Computed values

r²SCAN+rVV10 gives CuHg2CdGaTe5 (C2221) (temperature: 300) a c-axis phonon thermal conductivity κ_ph at T = 300 K (Boltzmann transport equation, r²SCAN meta-GGA) of 0.91 W/m·K.

r²SCAN gives AuAlO2 (#166) (temperature: 300) a c-axis phonon thermal conductivity κ_ph at T = 300 K (Boltzmann transport equation, r²SCAN meta-GGA) of 35.30 W/m·K.

r²SCAN+rVV10 gives wurtzite InAs (temperature: 300, grain: 50) a c-axis phonon thermal conductivity κ_ph at T = 300 K (Boltzmann transport equation, r²SCAN meta-GGA) of 25.26 W/m·K and a phonon thermal conductivity at 50 nm grain size normalized to the bulk value (r2SCAN with dispersion, 300 K) of 23 %. Experiment gives InAs (P63mc) a thermal conductivity of 14 W/(m K) (nanostructure, 70 nm, along c, 295 K, 3-omega on suspended single nanowires).

r²SCAN+rVV10 predicts that LiCd5As3Se (Ibca) (temperature: 300) has a c-axis phonon thermal conductivity κ_ph at T = 300 K (Boltzmann transport equation, r²SCAN meta-GGA) of 0.42 W/m·K.

r²SCAN+rVV10 predicts that LiZr3Co3SnBi2 (#156) (temperature: 300) has a c-axis phonon thermal conductivity κ_ph at T = 300 K (Boltzmann transport equation, r²SCAN meta-GGA) of 8.32 W/m·K.

r²SCAN gives half-Heusler TaIrGe (temperature: 300) a c-axis phonon thermal conductivity κ_ph at T = 300 K (Boltzmann transport equation, r²SCAN meta-GGA) of 34.78 W/m·K.

r²SCAN gives GaAlP2 (#122) (temperature: 300, grain: 20) a c-axis phonon thermal conductivity κ_ph at T = 300 K (Boltzmann transport equation, r²SCAN meta-GGA) of 46.58 W/m·K.

r²SCAN gives CdIr2Se4 (#227) (temperature: 300) a c-axis phonon thermal conductivity κ_ph at T = 300 K (Boltzmann transport equation, r²SCAN meta-GGA) of 15.24 W/m·K.

r²SCAN predicts that pre-perovskite PbTiO3 (temperature: 300) has a c-axis phonon thermal conductivity κ_ph at T = 300 K (Boltzmann transport equation, r²SCAN meta-GGA) of 2.77 W/m·K. In the lab, PbTiO3 (P4mm) shows a thermal conductivity of 2 W/(m K) (single crystal).

r²SCAN predicts that BaSiO3 (P-1) (temperature: 300) has a c-axis phonon thermal conductivity κ_ph at T = 300 K (Boltzmann transport equation, r²SCAN meta-GGA) of 1.15 W/m·K.

r²SCAN predicts that Pt3IrS8 (#10) (temperature: 300) has a c-axis phonon thermal conductivity κ_ph at T = 300 K (Boltzmann transport equation, r²SCAN meta-GGA) of 6.31 W/m·K.

r²SCAN+rVV10 gives Tl2Pt3Sb2O12 (C2/m) (temperature: 300) a c-axis phonon thermal conductivity κ_ph at T = 300 K (Boltzmann transport equation, r²SCAN meta-GGA) of 1.65 W/m·K.

r²SCAN+rVV10 predicts that wurtzite AlSb (P63mc) (temperature: 300) has a c-axis phonon thermal conductivity κ_ph at T = 300 K (Boltzmann transport equation, r²SCAN meta-GGA) of 43.93 W/m·K. Measurements on AlSb (cubic, F-43m) find a thermal conductivity of 0.57 W/(cm K) (300 K).

r²SCAN gives Be5Ga2N2S5 (#160) (temperature: 300, grain: 20) a c-axis phonon thermal conductivity κ_ph at T = 300 K (Boltzmann transport equation, r²SCAN meta-GGA) of 29.63 W/m·K.

r²SCAN gives calcite-type AlBO3 (temperature: 300) a c-axis phonon thermal conductivity κ_ph at T = 300 K (Boltzmann transport equation, r²SCAN meta-GGA) of 42.52 W/m·K.

r²SCAN+rVV10 predicts that Si6Sb3As (#6) (temperature: 300) has a c-axis phonon thermal conductivity κ_ph at T = 300 K (Boltzmann transport equation, r²SCAN meta-GGA) of 3.80 W/m·K.

r²SCAN predicts that BeSiP2 (P-4m2) (temperature: 300) has a c-axis phonon thermal conductivity κ_ph at T = 300 K (Boltzmann transport equation, r²SCAN meta-GGA) of 115.50 W/m·K.

r²SCAN predicts that CdSbP (P4122) (temperature: 300) has a c-axis phonon thermal conductivity κ_ph at T = 300 K (Boltzmann transport equation, r²SCAN meta-GGA) of 3.30 W/m·K.

r²SCAN+D4 gives 2H-MoS2 (temperature: 300) a c-axis phonon thermal conductivity κ_ph at T = 300 K (Boltzmann transport equation, r²SCAN meta-GGA) of 1.89 W/m·K. In the lab, MoS2 (P63/mmc) shows a thermal conductivity of 4.75 W/(m K) (along c, 295 K, time-domain thermoreflectance).

r²SCAN gives BaW6O12 (#148) (temperature: 300) a c-axis phonon thermal conductivity κ_ph at T = 300 K (Boltzmann transport equation, r²SCAN meta-GGA) of 5.02 W/m·K.

r²SCAN predicts that Ru3RhSb9Te3 (#146) (temperature: 300, grain: 50) has a c-axis phonon thermal conductivity κ_ph at T = 300 K (Boltzmann transport equation, r²SCAN meta-GGA) of 12.27 W/m·K and a proportion of κ_lat remaining with grain-boundary scattering in 50 nm grains at 300 K (r²SCAN meta-GGA) of 30 %.

r²SCAN gives ZnInSbTe (Pca21) (temperature: 300) a c-axis phonon thermal conductivity κ_ph at T = 300 K (Boltzmann transport equation, r²SCAN meta-GGA) of 7.06 W/m·K.

r²SCAN predicts that zinc-blende AlAs (F-43m) (temperature: 300) has a c-axis phonon thermal conductivity κ_ph at T = 300 K (Boltzmann transport equation, r²SCAN meta-GGA) of 102.14 W/m·K. Experiment gives it a thermal conductivity of 84 W/(m K) (bulk, approximate value).

r²SCAN gives Sn2GeO6 (#136) (temperature: 300) a c-axis phonon thermal conductivity κ_ph at T = 300 K (Boltzmann transport equation, r²SCAN meta-GGA) of 31.86 W/m·K.